{"formula": "antiperovskite AlLa₃N", "xc": "r²SCAN-L", "V/N [Å³/atom]": 26}
{"formula": "WN₂", "sg": "P6̄m2, no. 187", "xc": "MS1", "V/N [Å³/atom]": 10, "observed": "WN2 (R-3m): volume 13.18 Å³/atom (diffraction)"}
{"formula": "NiCuMo₂", "sg": "Pmm2, no. 25", "xc": "PET-OMat-S (machine-learned potential)", "V/N [Å³/atom]": 13}
{"formula": "IrAg3", "sg": "Cmmm", "xc": "HSE06", "V/N [Å³/atom]": 16}
{"formula": "ordered In₀.₅Ga₀.₅P₀.₂₅Sb₀.₂₅As₀.₅", "sg": "Pm, no. 6", "xc": "MS0", "V/N [Å³/atom]": 26}
{"formula": "O", "sg": "Cmcm", "case": "at 6 GPa", "xc": "LDA", "V/N [Å³/atom]": 9}
{"formula": "SnMg₂O₄", "sg": "Pbam, no. 55", "xc": "PET-OMat-S (machine-learned potential)", "V/N [Å³/atom]": 12}
{"formula": "CuPS", "sg": "Pmn21", "xc": "HSE06", "V/N [Å³/atom]": 16}
{"formula": "NbSn₂ScO₆", "sg": "Amm2, no. 38", "xc": "LDA", "V/N [Å³/atom]": 13}
{"formula": "NbPdGa", "sg": "I4mm", "xc": "SevenNet-l3i5 (machine-learned potential)", "V/N [Å³/atom]": 16}
{"formula": "β-V₂O₅", "sg": "P2₁/m, no. 11", "case": "+1.2% biaxial strain in the (001) plane", "xc": "HSE06+D3(BJ)", "V/N [Å³/atom]": 11, "observed": "unstrained V2O5 (Pmmn): volume 12.91 Å³/atom (diffraction)"}
{"formula": "BP", "sg": "P42/mnm", "xc": "HSE06", "V/N [Å³/atom]": 12, "observed": "BP (F-43m): volume 11.68 Å³/atom (diffraction)"}
{"formula": "Sn₂ReZrS₈", "sg": "C2/m, no. 12", "xc": "PET-MAD-S 1.6 (machine-learned potential)", "V/N [Å³/atom]": 23}
{"formula": "Au₂BaP₄", "sg": "Fddd, no. 70", "xc": "HSE06", "V/N [Å³/atom]": 23, "observed": "volume 22.54 Å³/atom (293 K, diffraction)"}
{"formula": "ordered Zn₀.₅Cd₀.₅S₀.₅Se₀.₅", "sg": "Cm, no. 8", "case": "+0.5% biaxial strain in the (001) plane", "xc": "Stillinger-Weber (force field)", "V/N [Å³/atom]": 24}
{"formula": "1T-PtS₂", "case": "at 1.5 GPa", "xc": "HSE06+D3(BJ)", "V/N [Å³/atom]": 16, "observed": "PtS2 (P-3m1) at ambient pressure: volume 18.26 Å³/atom (diffraction)"}
{"formula": "GaZn₂AuLa", "sg": "I4mm, no. 107", "xc": "PBEsol", "V/N [Å³/atom]": 20}
{"formula": "VNiF₆", "sg": "R3̄, no. 148", "xc": "SevenNet-l3i5 (machine-learned potential)", "remark": "not the ground state", "V/N [Å³/atom]": 14}
{"formula": "LuGeNO₂", "sg": "Imma, no. 74", "xc": "PBEsol", "V/N [Å³/atom]": 11}
{"formula": "RhMn₄Ta", "sg": "F4̄3m, no. 216", "xc": "WC", "V/N [Å³/atom]": 12}
{"formula": "BiInO₄", "sg": "P2/c, no. 13", "xc": "HISS", "V/N [Å³/atom]": 13}
{"formula": "Al₃Ga₂Ta", "sg": "P4̄m2, no. 115", "xc": "HSE06", "V/N [Å³/atom]": 17}
{"formula": "Sn₃AgAu₄", "sg": "Pmm2, no. 25", "case": "-2% uniaxial strain along [001]", "xc": "optB88-vdW", "remark": "doubtful: it relaxed to a cell whose proportions differ from the given one's by over 8%", "V/N [Å³/atom]": 23}
{"formula": "ordered Sc₂In₀.₅Ga₀.₅C", "sg": "P6̄m2, no. 187", "xc": "SevenNet-l3i5 (machine-learned potential)", "V/N [Å³/atom]": 18}
{"formula": "CoRh₅", "sg": "P4/mmm, no. 123", "xc": "r²SCAN", "remark": "doubtful", "V/N [Å³/atom]": 13}
{"formula": "Sb2AlP2As", "sg": "P-3m1", "xc": "PET-OMAD-S (machine-learned potential)", "V/N [Å³/atom]": 20}
{"formula": "Ga4Te3Se", "sg": "Pm", "xc": "rVV10", "V/N [Å³/atom]": 30}
{"formula": "SnCuF₆", "sg": "P1̄, no. 2", "xc": "MACE-MPA-0 (machine-learned potential)", "remark": "doubtful", "V/N [Å³/atom]": 15, "observed": "volume 13.44 Å³/atom (diffraction)"}
{"formula": "ordered AlP₀.₂Sb₀.₈", "sg": "R3m, no. 160", "xc": "PBEsol", "V/N [Å³/atom]": 27}
{"formula": "ordered Sn₀.₅Ge₀.₅Se₀.₅Te₀.₅", "sg": "R3m, no. 160", "xc": "BEEF-vdW", "V/N [Å³/atom]": 30}
{"formula": "RhV₈", "sg": "I4/mmm, no. 139", "case": "+1.2% uniaxial strain along [001]", "xc": "HSE06", "V/N [Å³/atom]": 13}
{"formula": "Cu₂Mg₂Ba", "sg": "I4/mmm, no. 139", "case": "-0.75% uniaxial strain along [001]", "xc": "r²SCAN+SOC", "V/N [Å³/atom]": 24}